First-principles data

At the GGA-PBE level, SrInGe (space group Pnma) (+1% uniaxial strain along [100]) shows a V/N of 28.5 A^3/atom.
According to r²SCAN, ordered Ga₀.₇₅Al₀.₂₅P (space group Cm) has a V/N of 20.3 A^3/atom.
At the GGA-PBE level, WMn₂₂B₆ (space group F4̄3m) shows a V/N of 10.1 A^3/atom.
At the SevenNet-l3i5 (machine-learned potential) level, LaLuAl2O6 (space group P21/c) shows a V/N of 13.0 A^3/atom.
At the GFN1-xTB (tight binding) level, SiGe (space group P-6m2) shows a V/N of 23.0 A^3/atom.
According to revPBE, Ni3PdGeSi3 (space group Pm) has a V/N of 13.6 A^3/atom.
According to MACE-MPA-0+D3(BJ) (machine-learned potential), CdSnGe2O7 (space group C2) (-2.4% biaxial strain in the (001) plane) has a V/N of 12.8 A^3/atom.
At the GGA-PBE level, wurtzite boron nitride (-1% uniaxial strain along [1-100]) shows a V/N of 5.9 A^3/atom. In the lab, unstrained BN (F-43m) shows a volume of 5.91 Å³/atom (diffraction).
According to GGA-PBEsol, KScCuO₃ (space group Imm2) has a V/N of 12.1 A^3/atom.
At the r²SCAN level, scandium orthotantalate (ScTaO₄) (space group C2/c) shows a V/N of 11.0 A^3/atom.
At the GGA-PBE level, HfW5N6 (space group P-31m) shows a V/N of 10.5 A^3/atom.
At the GFN1-xTB (tight binding) level, ordered In₀.₂₅Ga₀.₅Al₀.₂₅As (space group R3m) (-1% uniaxial strain along [0001]) shows a V/N of 23.6 A^3/atom.
At the MACE-MPA-0 (machine-learned potential) level, Ti₃MoAl₈ (space group Amm2) (+1.5% uniaxial strain along [100]) shows a V/N of 15.6 A^3/atom.
At the MACE-MPA-0 (machine-learned potential) level, RbKSe₃ (space group Cmc2₁) shows a V/N of 34.8 A^3/atom.
At the GGA-PBE level, rutile (titanium(IV) oxide) shows a V/N of 10.7 A^3/atom. In the lab, TiO2 (P42/mnm) shows a volume of 10.41 Å³/atom (diffraction).
At the PET-OMAD-S (machine-learned potential) level, CdZnS2 (space group P3m1) shows a V/N of 21.9 A^3/atom.